Calculated properties

Compound & Space group & System & Method & Remark & Result & experiment \\
\hline
Mg$_{2}$Cd$_{3}$Te$_{5}$ & R3m & +2.4% equibiaxial strain in (0001) & LDA & - & calculated direct band gap 0.793 eV & Cd0.6Mg0.4Te (alloy, F-43m): band gap 2.35 eV (film, 5 K) \\
HfO2 & - & sheet & HSE06@PBE & - & calculated direct band gap 7.069 eV & - \\
C6H6 & Pbca & +1.5% biaxial strain in the (010) plane & HSE06+D3(BJ) & doubtful: the cell isn't fully relaxed & calculated direct band gap 5.484 eV; orientationally averaged effective hole mass (harmonic average) 2.290 m0; elastic strain energy 0.164 meV/atom; avg. in-plane stress (+ = tension) 0.118 GPa & unstrained C6H6 (Pbca): band gap 7.6 eV (lower end of the quoted range of measured gaps) \\
Ba$_{4}$N$_{2}$BrI & R$\bar{3}$m & - & r²SCAN & - & calculated direct band gap 1.325 eV & - \\
CS$_{2}$ & Cmce & -2.4% (001) biaxial strain, out-of-plane dimension fixed & HSE06+D3 & - & calculated direct band gap 4.184 eV; median of the energy distribution of optical transitions 5.283 eV & - \\
wurtz-stannite GaCd$_{2}$AgS$_{4}$ & - & -3% equibiaxial strain in (001) & DD-RSH-CAM & - & calculated direct band gap 2.538 eV & unstrained GaCd2AgS4 (orthorhombic, Pmn21): optical gap 2.15 eV (300 K) \\
orthorhombic Bi$_{2}$Se$_{3}$ & - & uniaxial strain ∥ [010]: +1.5% & r2SCAN0 & - & calculated direct band gap 2.338 eV & Bi2Se3 (layered, ambient-pressure phase, R-3m): band gap 0.16 eV (optical) \\
C$_{12}$H$_{10}$Cl$_{2}$HgN$_{2}$O$_{4}$ & P$\bar{1}$ & at 0.5 gigapascals & HSE06+D3 & - & calculated direct band gap 3.424 eV & - \\